First-principles data

1. CaLaPdCu (F-43m, #216): DFT-PBEsol enthalpy of formation -0.38 eV/atom
2. SrBaNI (P-3m1): DFT (r2SCAN) (remark: doubtful) harmonic average of the effective mass of holes over crystal directions 3.876 m_0
3. Ru2CuAl3 (Cmmm, #65): DFT-PBEsol average volume per atom 13.0 Å3/atom
4. MgPb4Se2Te3 (R3m, #160): DFT-PBEsol average electron effective mass 0.55 m_0
5. AuGeSiP3 (Cm, #8): DFT (LDA) (remark: doubtful: it includes the strain energy of another functional's geometry) enthalpy of formation -0.10 eV/atom
6. Ca2NiAuN (P4/mmm, #123): DFT-PBEsol ρλ figure of merit for c-axis transport 13.69 10⁻¹⁶ Ω m², Poisson's ratio (Voigt–Reuss–Hill average) 0.273, longitudinal wave velocity of the polycrystalline aggregate 4.715 km s⁻¹, transverse elastic wave velocity in the polycrystal 2.636 km s⁻¹, elastic Debye temperature θD 336.8 K
7. CaPd3B (P4mm), +4.5% shear strain between [001] and [110]: PET-OMat-S (machine-learned potential) (remark: without LO-TO splitting) highest-frequency Γ mode without LO–TO splitting 470 cm⁻¹
8. ZrTiV4Mo6 (C2/m, #12): DFT-PBEsol DOS near EF (about ±0.4 eV) 1.052 states/eV per atom, shear modulus (VRH average) 45.82 GPa, E_Hill 128.2 GPa, Γ-point frequency of the computational cell's topmost phonon branch 295.3 cm⁻¹, excess enthalpy over a mechanical mixture of Cmmm TiV2Mo3 and Cmmm ZrV2Mo3 5.888 meV atom⁻¹, Poisson's ratio (Voigt–Reuss–Hill average) 0.399
9. CdZn2Se3 (Imm2, #44), under 2 GPa pressure: DFT-PBEsol average volume per atom 23.4 Å3/atom
10. MgCO3 (P321, #150), under uniaxial strain of +2% in the [0001] direction, other dimensions fixed: DFT (r2SCAN) mean nearest-neighbour (NN) spacing 1.456 Å, min. Mg–1NN distance 2.104 Å, longest Mg bond length in the first coordination shell 2.143 Å
11. Zr3Ti6CN2 (C2/m, #12), biaxially strained by +0.8% in the (001) plane: DFT (r2SCAN) frequency of the lowest Γ-point optical mode (negative values denote imaginary frequencies) 117.9 cm⁻¹
12. LaNi2B2C (I4/mmm, #139): PBEsol+DMFT max. long-lived d moment (PM state) 0.057 μ_B, max. instantaneous d moment 1.024 μ_B, quasi-particle mass in units of the bare band mass 1.171
13. Ca2BiSbO6 (R-3, #148): DFT-PBEsol shear modulus (VRH average) 59.91 GPa, E_Hill 155.1 GPa, elastic stiffness constant C11 235.7 GPa, elastic stiffness constant C12 108.1 GPa, elastic stiffness constant C13 74.59 GPa, elastic stiffness constant C33 169.2 GPa
14. Na2MnSnBr6 (R3): DFT (r2SCAN) average volume per atom 29.9 Å3/atom
15. KSrSb (F-43m): QSGW calculated minimum direct band gap 2.787 eV
16. Mg2SiO4 (Fddd, #70): DFT (r2SCAN) crystallographic density Dx 3.219 g/cm³, mean nearest-neighbour (NN) spacing 1.735 Å, a-axis lattice constant 5.819 Å, b-axis length 9.278 Å, lattice constant c 10.75 Å, shortest interatomic distance involving Mg 1.991 Å; vs experiment: Mg2SiO4 (Pnma): density = 3.2 g/cm³ (theoretical density)
17. HfNb5 (Cmmm, #65), under 7.5 GPa pressure: DFT-PBEsol calculated band gap 0.00 eV
18. MgHe2TiF6 (Fm-3m, #225): SevenNet-l3i5 (machine-learned potential) frequency of the lowest Γ-point optical mode (negative values denote imaginary frequencies) 33.56 cm⁻¹
19. B3GaAs4 (P3m1, #156), at the lattice parameters of B3GaP4: SevenNet-0 (machine-learned potential) (remark: without LO-TO splitting) highest-frequency Γ mode without LO–TO splitting 805 cm⁻¹
20. Ag2CuSbS4 (I-4, #82): hybrid DFT (HSE06) calculated band gap 1.10 eV
21. Nb5Rh (P2/m, #10): hybrid DFT (HSE06) calculated band gap 0.00 eV
22. BaCaPdO4 (P2/m): vdW-DF3-opt1 (remark: doubtful) harmonic average of the effective mass of holes over crystal directions 1.281 m_0
23. Zr2MoAg (P4/mmm): DFT (r2SCAN) average volume per atom 19.4 Å3/atom
24. Ti3W (Cmcm): DFT (r2SCAN) average volume per atom 16.5 Å3/atom
25. zeta′-Au5Sn: r2SCAN+D3(BJ)-ATM+SOC average volume per atom 18.0 Å3/atom; vs experiment: volume = 17.88 Å³/atom (diffraction)
26. NaLi2Sb (R3m): PET-OMat-S (machine-learned potential) elastic stiffness constant C44 5.76 GPa, Poisson's ratio (Voigt–Reuss–Hill average) 0.201, longitudinal wave velocity of the polycrystalline aggregate 3.680 km s⁻¹, transverse elastic wave velocity in the polycrystal 2.251 km s⁻¹, elastic Debye temperature θD 251.6 K
27. Cu2ZnGeSe2STe (P1, #1): GAM enthalpy of formation -0.21 eV/atom
28. TiSi4C5 (I-4, #82): mBJ (remark: doubtful) harmonic average of the effective mass of holes over crystal directions 1.358 m_0
29. Sc2SnO2 (I4/mmm): r2SCAN+rVV10 DOS near EF (about ±0.4 eV) 0.139 states/eV per atom
30. CoNiZnGa (I-4m2): DFT (r2SCAN) average volume per atom 11.6 Å3/atom
31. MgTaCu4 (F-43m, #216): SevenNet-l3i5 (machine-learned potential) longitudinal wave velocity of the polycrystalline aggregate 4.676 km s⁻¹, transverse elastic wave velocity in the polycrystal 2.358 km s⁻¹, elastic Debye temperature θD 328.0 K
32. Ca2AlTaO6 (Fm-3m, #225): SG4 average volume per atom 11.3 Å3/atom